Within MACE-MPA-0 (machine-learned potential), trigonal In2Al4P3Bi3 in P3m1 (remark: doubtful: it relaxed to a cell whose proportions differ from the given one's by over 8%) is found to have a volume per atom of 28.0 Å³ per atom.
Within WC, Mo3W2Al in P4/mmm is found to have a volume per atom of 15.5 Å³ per atom.
tetragonal NaIn3 in I4/mmm was studied in r2SCAN+rVV10, where its volume per atom equals 24.7 Å³ per atom.
Within HSE06, monoclinic MgAg2Al2 in C2/m (under 1.5 GPa pressure) is found to have a volume per atom of 17.4 Å³ per atom.
Experimentally, BaAg2S2 (P-3m1) has a volume of 23.97 Å³/atom (diffraction). trigonal BaAg2S2 in P-3m1 was studied in LDA, where its volume per atom equals 22.2 Å³ per atom.
Within HSE06, LaZrPb in P4/nmm is found to have a volume per atom of 29.8 Å³ per atom.
orthorhombic Cu2In in Cmcm (+1.5% (001) biaxial strain) was studied in PBEsol+D3(BJ), where its volume per atom equals 14.2 Å³ per atom.
Within PBEsol, monoclinic ordered PtSi0.75Ge0.25 in Pm is found to have a volume per atom of 15.2 Å³ per atom.
monoclinic Mg4GeTe3S2 in Cm was studied in MACE-MPA-0 (machine-learned potential), where its volume per atom equals 24.1 Å³ per atom.
Measurements on Ti3Ag (P4/mmm) find a volume of 17.31 Å³/atom (diffraction). cubic Ti3Ag in Pm-3n was studied in LDA, where its volume per atom equals 15.8 Å³ per atom.
Within PBEsol, tetragonal AuPt2Sn in P4/mmm is found to have a volume per atom of 16.7 Å³ per atom.
Within Stillinger-Weber (force field), orthorhombic ordered Hg0.2Zn0.8Te in Imm2 is found to have a volume per atom of 29.4 Å³ per atom.
Within HSE06, monoclinic Ag2AcLaSe4 in P2/m is found to have a volume per atom of 27.0 Å³ per atom.
hexagonal Ge3C in P6_3mc was studied in HISS, where its volume per atom equals 16.7 Å³ per atom.
Within r2SCAN, dolomite-type SrMgC2O6 (-1% (0001) biaxial strain) is found to have a volume per atom of 11.4 Å³ per atom.
cubic TiNbF6 in Fm-3m was studied in SevenNet-l3i5 (machine-learned potential), where its volume per atom equals 16.8 Å³ per atom.
When In2O3 (R-3c) at ambient pressure is measured, the volume is 12.61 Å³/atom (diffraction). hexagonal In2O3 in P6_3/mmc (under 4 GPa pressure) was studied in HSE06, where its volume per atom equals 13.0 Å³ per atom.
Within HSE06, tetragonal HfPtCu2 in P4/mmm is found to have a volume per atom of 15.4 Å³ per atom.
Within r2SCAN, hexagonal IrPd in P-6m2 is found to have a volume per atom of 14.6 Å³ per atom.
tetragonal Rb3AgMg4Sb4 in I4mm was studied in r2SCAN, where its volume per atom equals 33.1 Å³ per atom.
Within PBEsol, trigonal Ba2SeH2 in P-3m1 (under 2 GPa pressure) is found to have a volume per atom of 24.8 Å³ per atom.
hexagonal TiCoGe in P-62m was studied in r2SCAN+rVV10, where its volume per atom equals 13.4 Å³ per atom.
Within r2SCAN+D3(BJ)-ATM, monoclinic Hf2H4SeS3 in Cm is found to have a volume per atom of 20.0 Å³ per atom.
orthorhombic Ga2AlP2As in Imm2 (+3% (010) biaxial strain) was studied in PBEsol, where its volume per atom equals 22.0 Å³ per atom.
Within PBEsol, rhombohedral LaScSe2 in R-3m is found to have a volume per atom of 23.2 Å³ per atom.
When unstrained NbCr2 (Fd-3m) is measured, the volume is 14.13 Å³/atom (diffraction). C15 NbCr2 in Fd-3m (+1.5% (001) biaxial strain) was studied in HSE06, where its volume per atom equals 13.5 Å³ per atom.
Within MS-B86bl, Hf2NbSi in P4/mmm is found to have a volume per atom of 18.3 Å³ per atom.
Within PET-OMAD-S (machine-learned potential), TiAuAl in I4mm is found to have a volume per atom of 15.9 Å³ per atom.
Measurements on unstrained MgTe (P63mc) find a volume of 32.42 Å³/atom (diffraction). Within PBEsol, cubic MgTe in F-43m (+2.4% uniaxial strain parallel to [001]) is found to have a volume per atom of 33.5 Å³ per atom.
Within LDA, tetragonal ZrVAg in P4/nmm (under 2.5 GPa pressure) is found to have a volume per atom of 16.4 Å³ per atom.
cubic Pt3AuAl8 in Pm-3m was studied in LAK, where its volume per atom equals 17.6 Å³ per atom.
CoAl5 in I4/mcm was studied in SevenNet-l3i5 (machine-learned potential), where its volume per atom equals 15.6 Å³ per atom.